monoclinic LiS₈ (space group Cm, no. 8), at 1.5 GPa by HSE06 -> electronic DOS in a window of about ±0.2 eV centered on the Fermi energy 0.138 states/eV per atom
tetragonal Ti₂LaNaO₆ (space group P4/mmm, no. 123), +1.6% uniaxial strain along [110] by r2SCAN -> mean atomic volume 11.8 A^3/atom
PtPdSi2 (space group P21/m), -1% biaxial strain in the (100) plane by SCAN -> computed band gap 0.00 eV
rhombohedral Sn₄CuAu₂ (space group R-3m, no. 166) by MS-PBEl -> electronic DOS in a window of about ±0.2 eV centered on the Fermi energy 0.398 states/eV per atom
cubic SnOsVLi (space group F-43m, no. 216), on the lattice of LiNbOsSn by PBEsol -> Poisson's ratio (Voigt–Reuss–Hill average) 0.353, longitudinal wave speed cL in a polycrystal 4.326 km s⁻¹, speed of sound (shear waves, polycrystal) 2.062 km s⁻¹, ΘD (elastic) 276.5 K
MoMn2Ga (space group Fm-3m) by PBEsol -> B0 249 GPa
triclinic C₁₄H₁₀N₄O₄ (space group P-1, no. 2), at 1 GPa by HSE06+D3 -> CBM effective mass 3.46 mₑ
Mn5Pd (space group P-62m) by vdW-DF-cx -> electronic DOS in a window of about ±0.2 eV centered on the Fermi energy 1.364 states/eV per atom
B2 TiRu (space group Pm-3m), -1.5% uniaxial strain along [111] by r2SCAN -> mean atomic volume 14.4 A^3/atom [lab value: unstrained TiRu (Pm-3m): volume = 14.42 Å³/atom (diffraction)]
rhombohedral MoZr₄N₅ (space group R-3m, no. 166) by r2SCAN -> mean atomic volume 11.7 A^3/atom
orthorhombic VZr₂N₃ (space group Immm, no. 71), +1% uniaxial strain along [100], other dimensions held by r2SCAN -> electronic DOS in a window of about ±0.2 eV centered on the Fermi energy 0.346 states/eV per atom, spin polarization near EF 31.16 %, maximum local spin moment 1.991 Bohr magnetons
orthorhombic Al₈Cu₃NiRu₄ (space group Amm2, no. 38), -0.5% biaxial strain in the (010) plane by BEEF-vdW -> electronic DOS in a window of about ±0.4 eV centered on the Fermi energy 0.347 states/eV per atom
Na2LiSbSe4 (space group I-4) by PBEsol (remark: doubtful: it relaxed to a cell whose proportions differ from the given one's by over 8%) -> CBM effective mass 0.74 mₑ
Cr3Si-type Mo₃Si, +1.5% biaxial strain in the (001) plane by r2SCAN -> E(ε) − E(0) 10.60 meV/atom, avg. in-plane stress (+ = tension) 7.823 GPa
α-Fe, -2.4% uniaxial strain along [111] by PBEsol -> orbital magnetic moment of the most magnetic element 0.044 Bohr magnetons, E(ε) − E(0) 7.668 meV/atom, longitudinal stress in uniaxial tension (+) or compression (−) -9.495 GPa
hexagonal NaKRbAs (space group P6₃mc, no. 186) by vdW-DF2 (remark: doubtful: the gap is so narrow that the bands may be crossed or inverted) -> computed lowest direct bandgap 0.081 eV
orthorhombic IrAsTe (space group Pmn2₁, no. 31) by PBEsol -> formation energy per atom -0.42 eV atom⁻¹
cubic NbZnF₆ (space group Fm-3m, no. 225) by PBEsol -> B0 91 GPa
MoC (space group F-43m) by MACE-MPA-0 (machine-learned potential) -> B0 154 GPa
monoclinic SnMnS₄ (space group P2/m, no. 10), spins alternating (001) planes by HSE06 -> maximum local spin moment 3.570 Bohr magnetons
AlB2-type PuB₂, +3% uniaxial strain along [0001], other dimensions held by HSE06 (remark: not the ground state) -> magnetic moment 1.57 μ_B/atom
orthorhombic Fe₃GeN (space group Cmcm, no. 63) by PET-OMat-S (machine-learned potential) -> mean atomic volume 10.6 A^3/atom
orthorhombic Ga₂BPAs₂ (space group Imm2, no. 44), +3% biaxial strain in the (001) plane, other dimensions held by evGW0@r²SCAN -> computed band gap 1.05 eV
monoclinic PtVTiS₆ (space group Cm, no. 8) by BEEF-vdW -> magnetic moment 0.11 μ_B/atom